wurtzite magnesium selenide (space group P6$_3$mc, No. 186) by PBE -> bulk modulus K 45 GPa [observed: MgSe (Fm-3m): bulk modulus 62.8 GPa (powder, energy-dispersive X-ray diffraction under pressure)]
dinickel germanide (Ni$_2$Ge) (space group P6$_3$/mmc, No. 194), at 9 GPa by PBE+SOC -> density of electronic states g(E) within roughly 0.2 eV on either side of the Fermi level 0.568 states/eV per atom